DFT results

* BeCuSn2As4 [I-42m, no. 121]: HSE06 hybrid DFT density of electronic states g(E) within roughly 0.2 eV on either side of the Fermi level 0.439 states/eV per atom
* MgCu2HfTe4 [I-42m], -1% biaxial strain in the (001) plane: r2SCAN meta-GGA strain component in the direction normal to (001) 1.266 %
* PbAl2ZrO6 [P-3m1, no. 164]: HSE06 hybrid DFT (remark: doubtful: it includes the strain energy of another functional's geometry) enthalpy of formation -2.62 eV atom⁻¹
* Ti3S3Se2Te [R3, no. 146]: HISS (remark: doubtful) theoretical electronic band gap 0.21 eV
* BaB2ZrS3O3 [P1]: MACE-MPA-0 (machine-learned potential) enthalpy of formation -2.05 eV atom⁻¹
* NaMgBN2 [I-4m2]: HSE06 hybrid DFT theoretical electronic band gap 3.05 eV
* ZnMoO4 [P2/c]: GGA-PBEsol V/N 10.8 Å³ per atom; vs observed: ZnMoO4 (P-1): volume 14.27 Å³/atom (diffraction)
* Mg2Y3Ag [P4/mmm, no. 123], in the Mg2Sc3Ag lattice: GGA-PBEsol theoretical electronic band gap 0.00 eV
* Al3N2As [P3m1, no. 156]: AM05 density of electronic states g(E) within roughly 0.2 eV on either side of the Fermi level 0.197 states/eV per atom
* Cs2HgClBr3 [Immm, no. 71]: DFT-LDA bulk modulus K 23 GPa
* InSnAs [F-43m, no. 216]: PBEsol+D3(BJ) (remark: doubtful; without LO-TO splitting) highest phonon wavenumber at q = 0 (without LO–TO splitting) 103 cm-1
* Mn2AlPb [I4mm, no. 107]: DFT-LDA V/N 15.0 Å³ per atom